[SevenNet-0 (machine-learned potential)] Ag3Pd3Sn2 [Pm]: mean atomic volume = 18 A^3/atom
[LDA] 3R-tantalum disulfide [R3m]: mean atomic volume = 18 A^3/atom; vs experiment: TaS2 (Fmm2): volume = 35.06 Å³/atom (diffraction)
[LDA] calcium carbide-III: mean atomic volume = 15 A^3/atom; vs experiment: CaC2 (P-1): volume = 16.32 Å³/atom (diffraction)
[r²SCAN] YLuTaNbO8 [P2]: mean atomic volume = 12 A^3/atom
[PBEsol] bcc indium: mean atomic volume = 26 A^3/atom; vs experiment: In (I4/mmm): volume = 26.02 Å³/atom (diffraction)
[SevenNet-0 (machine-learned potential)] Hf5CN4 [R-3m]: mean atomic volume = 12 A^3/atom
[rev-vdW-DF2] SnMgS2 [P4mm]: mean atomic volume = 24 A^3/atom
[BLYP] Ga2NAs [R3m]: mean atomic volume = 19 A^3/atom
[PBEsol] GaAlNSb [Pmm2]: mean atomic volume = 18 A^3/atom
[r²SCAN] BeSiN2 [P-6m2]: mean atomic volume = 10 A^3/atom; vs experiment: BeSiN2 (Pna21): volume = 8.36 Å³/atom (diffraction)
[PET-OMat-S (machine-learned potential)] TiWAl2Co2 [P-4m2]: mean atomic volume = 13 A^3/atom
[LDA] WMoO6 [Amm2]: mean atomic volume = 14 A^3/atom
[SevenNet-0 (machine-learned potential)] fcc iron [Fm-3m] (remark: not the ground state): mean atomic volume = 11 A^3/atom; vs experiment: volume = 11.58 Å³/atom (diffraction)
[PBE+D3(BJ)] Sb2Se2Te [R3m]: mean atomic volume = 28 A^3/atom; vs experiment: volume = 28.79 Å³/atom (diffraction)
[PBE] ZrRu2Nb2N5 [Imm2]: mean atomic volume = 11 A^3/atom
[PBEsol] CsLuTi2O6 [Amm2], at 6 GPa: mean atomic volume = 12 A^3/atom
[GFN1-xTB (tight binding)] In4P3As [Cm], -1% biaxial strain in the (010) plane: mean atomic volume = 27 A^3/atom
[PET-OMat-S (machine-learned potential)] CoPd [C2/m], -0.5% biaxial strain in the (100) plane: mean atomic volume = 13 A^3/atom
[PET-OMat-S (machine-learned potential)] Mn3InN [Pm-3m]: mean atomic volume = 12 A^3/atom
[GFN1-xTB (tight binding)] Ge2Si5 [Cm], at 2 GPa: mean atomic volume = 22 A^3/atom
[SCAN] Mo [Im-3m]: mean atomic volume = 16 A^3/atom; vs experiment: volume = 15.58 Å³/atom (diffraction)
[PBEsol] Al2PAs [R3m], +1.2% biaxial strain in the (0001) plane: mean atomic volume = 22 A^3/atom
[SevenNet-l3i5 (machine-learned potential)] SnGeSi2O8 [Pm], -2.25% biaxial strain in the (100) plane: mean atomic volume = 9 A^3/atom
[SevenNet-l3i5 (machine-learned potential)] Hg2HfZrSi2 [P-3m1] (remark: doubtful: it relaxed to a cell whose proportions differ from the given one's by over 8%): mean atomic volume = 19 A^3/atom
[MACE-MPA-0 (machine-learned potential)] MgCdSn2S4 [Amm2]: mean atomic volume = 30 A^3/atom
[PET-OMat-S (machine-learned potential)] FeAl2F9 [P-3m1]: mean atomic volume = 13 A^3/atom
[PET-OMAD-S (machine-learned potential)] SnGeSi [P3m1], -1% uniaxial strain along [11-20]: mean atomic volume = 25 A^3/atom
[MACE-MPA-0 (machine-learned potential)] Pb2GeSe3 [P-3m1], +0.5% biaxial strain in the (10-10) plane: mean atomic volume = 28 A^3/atom
[PBE] 1T-RhTe2 [P-3m1], -1.2% biaxial strain in the (0001) plane: mean atomic volume = 26 A^3/atom; vs experiment: unstrained RhTe2 (Pa-3): volume = 22.27 Å³/atom (diffraction)
[MACE-MPA-0 (machine-learned potential)] zinc selenide (ZnSe) [R3m], +0.5% biaxial strain in the (0001) plane: mean atomic volume = 24 A^3/atom; vs experiment: unstrained ZnSe (F-43m): volume = 22.55 Å³/atom (diffraction)
[PET-OMAD-S (machine-learned potential)] Mg6SSe5 [Cm]: mean atomic volume = 26 A^3/atom
[PBE] ScSi2NbO8 [I-4m2], +3.6% biaxial strain in the (001) plane: mean atomic volume = 11 A^3/atom